[revPBE] W2MoGe2Si4 (Cm), Sb substituting for Ge (next to 1 Mo, 5 Si and 4 W), 1 in 6: density of states within about 0.4 eV of the Fermi level = 0.198 states/eV per atom
[GGA-PBE] InScO3 (R3c), (11-20) surface, 5.5 Å film: electron affinity = 4.5 eV
[WC] Li2HfF6 (P-31m), (11-20) surface, 10.1 Å film (remark: doubtful: it includes the strain energy of another functional's geometry): surface energy = 1.1 J/m2
[r²SCAN] rhombohedral Bi2MnTe4 (#166), sheet, 2 monolayers: computed band gap = 0.8 eV [measured: Bi2MnTe4 (R-3m): band gap 0.06 eV (film, 2 layers, 7 eV laser ARPES)]
[r²SCAN] rhombohedral C20InSi19 (#160) (remark: doubtful: the moment doesn't fit the electron count, so bands are partly filled on this k-mesh): largest spin moment on one atom = 0.133 μB
[PBE+D3] monoclinic AlCu3 (0 1 0) (#11), 8.1 Å slab (remark: doubtful: it includes the strain energy of another functional's geometry): surface energy = 2.2 J/m2
[LDA] rhombohedral ordered AlP0.5As0.5 (11-20) (#160), 7.9 Å slab (remark: doubtful: it includes the strain energy of another functional's geometry): surface energy = 1.0 J/m2
[PET-MAD-S 1.6 (machine-learned potential)] orthorhombic CdCuGe (#46) (remark: without LO-TO splitting): highest zone-center phonon = 218 cm-1